tetragonal Re3CuV4As4 (I4mm)
functional: r²SCAN
mean atomic volume: 14.4 Å3/atom

orthorhombic Al4Rh2Ru (Cmmm)
functional: r²SCAN
mean atomic volume: 14.7 Å3/atom

rhombohedral AlB4N5 (R3m), P = 15 GPa
functional: GFN1-xTB (tight binding)
mean atomic volume: 6.6 Å3/atom

orthorhombic SbO2At (Cmcm), +2% (001) biaxial strain
functional: HSE06+D3(BJ)
mean atomic volume: 19.7 Å3/atom

tetragonal Bi2O2Se (I4/mmm)
functional: PET-OMat-S (machine-learned potential)
mean atomic volume: 19.1 Å3/atom
measured: volume = 18.49 Å³/atom (diffraction)

tetragonal SrPt2GeAl (I-4m2)
functional: LAK
mean atomic volume: 20.6 Å3/atom

Ba4AsBiO (I4mm)
functional: r²SCAN+rVV10
mean atomic volume: 35.1 Å3/atom

orthorhombic PdIrSc2 (Cmmm)
functional: PET-OMat-S (machine-learned potential)
mean atomic volume: 17.5 Å3/atom

Pb3CGe2 (I-4m2)
functional: HSE
mean atomic volume: 26.9 Å3/atom

tetragonal B2NAs (P-4m2), P = 7.5 GPa
functional: PET-MAD-S 1.6 (machine-learned potential)
mean atomic volume: 9.3 Å3/atom

monoclinic CuScSe2 (C2/m)
functional: PET-OMAD-S (machine-learned potential)
mean atomic volume: 20.0 Å3/atom

tetragonal Pt4Ir (I4/m)
functional: rVV10
mean atomic volume: 16.0 Å3/atom

NaCl-type ZnSe
functional: GGA-PBEsol
mean atomic volume: 18.2 Å3/atom
measured: ZnSe (F-43m): volume = 22.76 Å³/atom (diffraction)

BaInZnGa2 (F222)
functional: HISS
mean atomic volume: 23.7 Å3/atom

orthorhombic AgBaO2 (Cmmm)
functional: r²SCAN+rVV10
mean atomic volume: 16.5 Å3/atom

monoclinic SnCdPb2Se4 (P2/m)
functional: HSE
mean atomic volume: 27.2 Å3/atom

triclinic NiLaO4 (P-1), -1% [001] uniaxial strain
functional: PET-OMat-S (machine-learned potential)
mean atomic volume: 13.1 Å3/atom

cubic Cu3N
functional: MS2
mean atomic volume: 13.6 Å3/atom
measured: volume = 13.87 Å³/atom (diffraction)

rhombohedral Hf3S5Se (R3)
functional: optB88-vdW
mean atomic volume: 22.5 Å3/atom

WV2Ru5 (Fmm2)
functional: GGA-PBEsol
mean atomic volume: 13.6 Å3/atom

rhombohedral ZnCuSr2 (R3m)
functional: HSE06+D3(BJ)
mean atomic volume: 31.2 Å3/atom

MgZrRhCu (F-43m)
functional: GGA-PBEsol
mean atomic volume: 16.0 Å3/atom

tetragonal InTlTe2 (I4/mcm), P = 6 GPa
functional: GGA-PBEsol
mean atomic volume: 27.0 Å3/atom
measured: InTlTe2 (I4/mcm) at ambient pressure: volume = 32.38 Å³/atom (diffraction)

NaFeO3 (R-3)
functional: LDA
mean atomic volume: 10.4 Å3/atom

cubic antiperovskite AuCa3N, -2.4% [001] uniaxial strain
functional: r²SCAN+SOC
mean atomic volume: 21.7 Å3/atom
measured: unstrained AuCa3N (Pm-3m): volume = 22.42 Å³/atom (diffraction)

Sr2Ni2Ru2SiGe3 (C2)
functional: PET-OMat-S (machine-learned potential)
mean atomic volume: 18.5 Å3/atom

SrCaY4Ag4Au2 (Imm2)
functional: HISS
mean atomic volume: 25.1 Å3/atom

hexagonal Al4MgSr (P6/mmm), -2% [11-20] uniaxial strain
functional: r²SCAN
remark: doubtful: the k-mesh, or the interpolation on it, may be too coarse
mean atomic volume: 22.5 Å3/atom

TaVIr2O8 (Immm), -0.5% biaxial strain in the (001) plane
functional: HSE
mean atomic volume: 10.6 Å3/atom

monoclinic Al2CuSc (C2/m)
functional: r²SCAN+SOC
mean atomic volume: 16.1 Å3/atom

rhombohedral TaTiCN (R-3m)
functional: r²SCAN+SOC
mean atomic volume: 10.4 Å3/atom

SrZnC2O6 (R-3), +1.5% biaxial strain in the (10-10) plane
functional: BLYP
mean atomic volume: 12.7 Å3/atom